Computed values

According to GGA-PBEsol, Pt4CuAl (space group Cmmm) has a mean atomic volume of 14.1 Å^3/atom.
According to r²SCAN, Zr3Be2Si2Sb2 (space group P-3m1) has a mean atomic volume of 18.1 Å^3/atom.
According to r2SCAN+rVV10, Cs2As6Te (space group Cm) has a mean atomic volume of 42.3 Å^3/atom.
At the GGA-PBEsol level, LiTi2N3 (space group Immm) shows a mean atomic volume of 9.1 Å^3/atom.
According to r2SCAN+rVV10, Sc7MoBr12 (space group R-3) has a mean atomic volume of 27.1 Å^3/atom.
At the r²SCAN level, Ru2ZnSi (space group Fm-3m) shows a mean atomic volume of 12.7 Å^3/atom.
At the r²SCAN level, Al2V4O13 (space group C2/m) shows a mean atomic volume of 11.0 Å^3/atom.
In the lab, PbTiO3 (P4mm) shows a volume of 12.62 Å³/atom (298 K, diffraction). At the r2SCAN+U level, PbTiO3 (space group Fd-3m) shows a mean atomic volume of 13.5 Å^3/atom.
At the r2SCAN+rVV10 level, In3Te2Se (space group I4/mmm) shows a mean atomic volume of 28.1 Å^3/atom.
According to r2SCAN+rVV10, TcIn26P26Se (space group F-43m) has a mean atomic volume of 25.5 Å^3/atom.
At the r²SCAN level, Ho3PON4 (space group I4/mcm) shows a mean atomic volume of 11.6 Å^3/atom.
According to r²SCAN, TiV3W6Hg2 (space group P-1) has a mean atomic volume of 16.6 Å^3/atom.